Q: What does rev-vdW-DF2 give for B2NSb [P3m1]?
A: The volume is 12.4 Å³ per atom.

Q: What does GGA-PBEsol give for LaNbS4 [I-4m2, no. 119]?
A: The formation energy is -1.17 eV per atom.

Task: estimate the HSE result for anatase TiO2 [I41/amd] (+1% biaxial strain in the (001) plane).
Answer: theoretical smallest direct gap 3.945 eV
As measured, unstrained TiO2 (anatase, I41/amd) has a smallest direct gap of 3.98 eV (experiment quoted from earlier work).

Task: estimate the PBE+D3(BJ) result for CdGa2SiO6 [P-3m1, no. 164].
Answer: hole mass (harmonic mean over directions) 1.250 m_e

Task: estimate the GGA-PBE result for CuAu-I ordered InGaAs2 (ε_[110] = +3%, uniaxial).
Answer: mean transverse strain -0.939 %

Task: estimate the SevenNet-l3i5 (machine-learned potential) result for Zr2Al3C4 [P63/mmc] (-2% biaxial strain in the (11-20) plane).
Answer: volume 11.8 Å³ per atom

Task: estimate the MACE-MPA-0 (machine-learned potential) result for TiNi5 [F-43m, no. 216].
Answer: formation energy -0.22 eV per atom

Task: estimate the SevenNet-l3i5 (machine-learned potential) result for ZrPtSi [Pnma].
Answer: volume 16.6 Å³ per atom
When it is measured, the volume is 16.17 Å³/atom (295 K, diffraction).

Q: What does DFT-LDA give for wurtzite cuprous iodide [P6_3mc, no. 186]?
A: The theoretical smallest direct gap is 1.026 eV.
As measured, CuI (F-43m) has a band gap of 3.1 eV (approximate value).

Q: What does GGA-PBE give for TaWAl10 [P312, no. 149] (ε_[11-20] = -1.2%, uniaxial) (remark: doubtful)?
A: The density of states within about 0.4 eV of the Fermi level is 0.294 states/eV per atom.

Task: estimate the GGA-PBEsol result for tellurium (Te) [Pm-3m, no. 221].
Answer: lattice constant a 3.144 Å, density 6.818 g/cm³, mean distance to the nearest neighbour 3.144 Å, shortest distance from Te to its first shell of neighbours 3.144 Å and longest distance from Te to its first shell of neighbours 3.144 Å
When Te (hexagonal-rhombohedral, metallic, P3121) is measured, the density is 6.24 g/cm³.

Task: estimate the vdW-DF-cx result for Zn2SSe [Pmn2_1, no. 31] ((010)-plane biaxial strain: +0.8%).
Answer: energy relative to the unstrained cell 0.823 meV/atom and mean in-plane stress, positive in tension 0.807 GPa